Simulation summary

Calculations on W2MoSi6 in C222 (+1% biaxial strain in the (001) plane) with PBE0 (remark: doubtful: it includes the strain energy of another functional's geometry) yield an E$_{strain}$ of 4.669 meV/atom.

With PET-OMat-S (machine-learned potential), we obtain for 15R-SiC ((0001) plane strained biaxially by +1.5%, remaining dimensions unchanged) an E$_{strain}$ of 8.224 meV/atom and a mean in-plane stress σ$_{∥}$ (positive = tensile) of 8.089 GPa.

With GGA-PBE, we obtain for Co3Ga2Sn2 in Cm an average distance from the Co site to its first coordination shell of 2.582 angstrom.

Calculations on CuPt-ordered In$_{2}$SbAs with GGA-PBE (remark: doubtful: it includes the strain energy of another functional's geometry) yield an energy relative to the ordered P$\bar{4}$m2 structure of 3.058 meV/atom.

Calculations on monoclinic ZrPdS$_{4}$ in No. 10 (+1.2% (100) biaxial strain) with r2SCAN+rVV10 yield an E$_{strain}$ of 2.510 meV/atom and a mean in-plane stress σ$_{∥}$ (positive = tensile) of 1.619 GPa.

With CHGNet 0.3.0 (machine-learned potential), we obtain for GaBAs2 in R3m (-1% biaxial strain in the (10-10) plane) an E$_{strain}$ of 1.540 meV/atom and a mean in-plane stress σ$_{∥}$ (positive = tensile) of -1.373 GPa.

With PBE+D3(BJ), we obtain for trigonal Ge$_{2}$SSe$_{3}$ in No. 164 (constrained to the Hf$_{2}$SSe$_{3}$ lattice) a mean nearest-neighbor separation of 2.573 angstrom and an average nearest-neighbor distance at the 6-coordinate Ge site of 2.579 angstrom.

With r2SCAN meta-GGA, we obtain for a two-dimensional crystal of C (biaxially strained in plane by -1%) a mean nearest-neighbor separation of 1.405 angstrom, an out-of-plane distance between the outermost atoms of 0.000 angstrom, a shortest C–X distance (X in the first shell) of 1.405 angstrom and a longest C bond length in the first coordination shell of 1.405 angstrom.

Calculations on monoclinic Pt$_{3}$NiGe$_{2}$Si$_{2}$ in No. 6 (+3% shear, axes [010] and [100]) with GGA-PBEsol yield a mean nearest-neighbor separation of 2.406 angstrom, a shortest Ge–X distance (X in the first shell) of 2.421 angstrom and a longest Ge bond length in the first coordination shell of 2.841 angstrom.

With GGA-PBEsol, we obtain for Pr2O3 in P-3m1 (+1% uniaxial strain along [0001], other dimensions held) a mean nearest-neighbor separation of 2.346 angstrom, a shortest O–X distance (X in the first shell) of 2.278 angstrom and a longest O bond length in the first coordination shell of 2.615 angstrom.

Calculations on tetragonal GdVO$_{4}$ in No. 141 (-2% (110) biaxial strain) with GGA-PBE yield an average volume per atom of 13.9 Å³ per atom. As measured, unstrained GdVO4 (I41/amd) has a volume of 13.86 Å³/atom (293 K, diffraction).

Calculations on delta-WN in P-6m2 (+1% biaxial strain in the (0001) plane) with GGA-PBEsol yield an electronic density of states near the Fermi level (within about 0.2 eV) of 0.492 states/eV per atom, a Fermi-surface average of v$_{F}$ of 7.258 10⁵ m/s, an E$_{strain}$ of 4.294 meV/atom and a mean in-plane stress σ$_{∥}$ (positive = tensile) of 6.651 GPa.

With DFT-LDA, we obtain for monoclinic In$_{2}$B$_{3}$Al$_{3}$N$_{8}$ in No. 6 (remark: doubtful: it includes the strain energy of another functional's geometry) a formation energy per atom of -0.79 eV atom⁻¹.

Calculations on Sc2GaAlO6 in Cm with r2SCAN meta-GGA yield a ρ of 4.254 g/cm³, a mean nearest-neighbor separation of 1.924 angstrom, an a of 11.81 angstrom, a cell length b of 3.060 angstrom, a cell parameter along the c axis of 6.377 angstrom and a cell angle beta (conventional cell) of 106.9 degrees.

Calculations on rhombohedral K in No. 166 with LDA (VWN) (remark: doubtful: it includes the strain energy of another functional's geometry) yield an energy relative to bcc of -3.14 meV/atom.

Calculations on rhombohedral GaAlO$_{3}$ in No. 161 (+1.2% (0001) biaxial strain) with GGA-PBEsol yield an a of 4.949 angstrom, a cell parameter along the c axis of 13.10 angstrom, a ρ of 5.187 g/cm³, a mean nearest-neighbor separation of 1.899 angstrom, a shortest O–X distance (X in the first shell) of 1.891 angstrom and a longest O bond length in the first coordination shell of 2.106 angstrom.